[r²SCAN] tantalum-doped WS₂ containing 25 mol% WSe₂, with a dopant concentration of 10^20.5 cm⁻³, after growth in 10^−3 bar of hydrogen at 850 °C and anion share 0.6 followed by annealing at 775 °C (remark: hydrogen from H2 or its compound with the anion, whichever gives it the lower chemical potential; in holes, at the solubility limit): log10 of the doping limit in cm⁻³ = 20.71
[DFT-r2SCAN] TbRhIn in P-62m: mean atomic volume = 21.1 A^3/atom [experiment: volume = 21.02 Å³/atom (diffraction)]
[DFT-r2SCAN] CaNi₂Al₄Si₃ in P3̄m1, #164, (0001) surface, nonmagnetic calculation: surface energy γ = 1.14 J m⁻²
[the DFT code (rVV10)] Mg ZIF with CH3 at position 2 and F at 4 and 5: stiffness under uniform strain = 3.96 GPa, static dielectric constant = 2.06, mass density (ρ) = 0.980 g/cc
[DFT-r2SCAN] MoB2P4 in P63/mmc: enthalpy of formation = -0.46 eV/atom
[DFT-r2SCAN] In₂TeO₆ (indium tellurate) in P321, #150: ρ_calc = 6.76 g/cc, ΔE vs. competing phases = -96 meV atom⁻¹, cohesive energy = 4.26 eV/atom
[PBEsol] Ru: the Ru(0001) surface with 1 Cl, 1 O and 2 H added, structure fbd0fd: total energy change from the initial state = -0.12 eV
[vdW-DF3-opt2] TlBiCl₆ in C2/m, #12: ΔE vs. competing phases = 20 meV atom⁻¹
[r²SCAN+D4] ordered AlTe₀.₅Se₀.₅ in P3̄m1, #164: enthalpy of formation = -0.60 eV/atom
[DFT-PBE] CsIr2Si2 in I4/mmm: total magnetic moment per atom = 0.00 μB/atom
[DFT-r2SCAN] Na₂UP₂ in P3̄m1, #164 (remark: the magnetic order is undecided): largest site-resolved magnetic moment = 2.06 μB, magnetization = 0.20 T, spin polarization ratio at the Fermi energy (absolute value) = 100 %, FM stabilisation energy against the most favourable competing order = 0.0 meV per magnetic atom
[DFT-r2SCAN] Ra₂BaTiO₅ in Fmmm, #69: elongation of the equilibrium crystal shape = 1.13, Wulff shape flatness = 1.03, largest {hkl} Wulff area fraction = 75 %, average surface energy of the equilibrium crystal shape = 0.70 J m⁻², formation energy E_f of 5 nm NPs = -2.991 eV/atom, particle sphericity from the Wulff construction = 0.90